With LDA (VWN), we obtain for a free-standing 2D crystal of AlVSe<sub>4</sub> in P2/m (2 ML) a maximum atom-resolved spin moment of 0.000 μB.
With HSE06, we obtain for a free-standing 2D crystal of VSnS<sub>4</sub> in C2/m (2 ML) a maximum atom-resolved spin moment of 1.131 μB.
With r²SCAN, we obtain for Li<sub>2</sub>CuW<sub>2</sub>O<sub>8</sub> in P-1 a maximum atom-resolved spin moment of 0.668 μB. Measurements on it find an ordered moment of 0.65 μB (for Cu, at 1.5 K, by neutron diffraction, on a polycrystal).
Calculations on B2 CoFe in Pm-3m with revPBE yield a maximum atom-resolved spin moment of 2.928 μB. When it is measured, the ordered moment is 2.8 μB (for Fe, ordered alloy, approximate, neutron diffraction and magnetization).
With PBEsol, we obtain for the point defect Cr<sub>Ta</sub> (site 2 of 2) in TaSi<sub>2</sub>C<sub>3</sub> in P3m1 (sublattice concentration 1/8) (remark: doubtful) a maximum atom-resolved spin moment of 1.224 μB.
With PBE, we obtain for MoOS in F-43m a maximum atom-resolved spin moment of 1.767 μB.
Calculations on a neutral Se vacancy in a sheet of HfSe2 (36-atom cell) with PBEsol+D3(BJ)-ATM yield a maximum atom-resolved spin moment of 0.000 μB.
With PBE, we obtain for the (110) surface of Rb<sub>2</sub>KCrF<sub>6</sub> in Fm-3m (6.3-Å-thick slab) a maximum atom-resolved spin moment of 2.353 μB.
Calculations on karelianite (divanadium trioxide) with PBEsol+U yield a maximum atom-resolved spin moment of 1.946 μB. Experimentally, it has an ordered moment of 1.2 μB (for V).
Calculations on a (10-10)-cut slab of MgCd<sub>2</sub>Zn<sub>3</sub>O<sub>6</sub> (approximately 10 Å in thickness, {11-20}-oriented in the parent hexagonal frame, copper in place of the outermost cadmium) with PBE yield a maximum atom-resolved spin moment of 0.518 μB.
With HSE06, we obtain for α-titanous chloride a maximum atom-resolved spin moment of 0.886 μB.
Calculations on MnZn<sub>4</sub>Se<sub>5</sub> in Cm with PBE yield a maximum atom-resolved spin moment of 4.204 μB.
With r²SCAN, we obtain for NiCO3 in R-3c a maximum atom-resolved spin moment of 1.674 μB. When it is measured, the ordered moment is 1.9 μB (for Ni, at 4.5 K, by neutron diffraction, on a powder).
Calculations on chromium(III) tantalate in I4<sub>1</sub>md with PBE yield a maximum atom-resolved spin moment of 2.982 μB.
Calculations on the neutral point defect V<sub>Al</sub> (site 6 of 7) in ordered Ga<sub>0.125</sub>Al<sub>0.875</sub>N in Cm (supercell size: 32 atoms) with r²SCAN yield a maximum atom-resolved spin moment of 0.505 μB.
With mBJ, we obtain for nickel hexathiohypodiphosphate in C2/m a maximum atom-resolved spin moment of 1.515 μB. Experimentally, it has an ordered moment of 1.05 μB (monoclinic layered honeycomb, for Ni, quoted from earlier experiment).
With PBE, we obtain for the neutral point defect V<sub>Si</sub> in α-cristobalite silicon(IV) oxide (supercell size: 24 atoms) (remark: doubtful) a maximum atom-resolved spin moment of 0.560 μB.
With rev-vdW-DF2, we obtain for a neutral O interstitial in CsH2PO4 in P21/m (32-atom cell) (remark: doubtful: the cell's symmetry or starting geometry may have kept it from a lower structure) a maximum atom-resolved spin moment of 1.269 μB.
With LDA+U, we obtain for the neutral point defect Zr<sub>i</sub> in Ba<sub>2</sub>ZrTiO<sub>6</sub> in Fm-3m (supercell size: 30 atoms) a maximum atom-resolved spin moment of 0.003 μB.
Calculations on MgFeF<sub>4</sub> in Cmmm with PBEsol yield a maximum atom-resolved spin moment of 3.575 μB.
Calculations on the (11-20) surface of CuCrS2 in R3m (6.9 Å film) with LDA yield a maximum atom-resolved spin moment of 3.333 μB.
With AM05+U, we obtain for the point defect Mn<sub>Ru</sub> in marcasite-type ruthenium diarsenide in Pnnm (sublattice concentration 1/8) a maximum atom-resolved spin moment of 3.548 μB.
Calculations on a free-standing 2D crystal of WV<sub>2</sub>MoO<sub>10</sub> in P-4 (number of layers: 1) with vdW-DF-C09 yield a maximum atom-resolved spin moment of 0.885 μB.
Calculations on a vanadium substitutional on titanium in TiSn<sub>2</sub>S<sub>6</sub> in P-3m1 (sublattice concentration 1/4) with vdW-DF2 yield a maximum atom-resolved spin moment of 1.152 μB.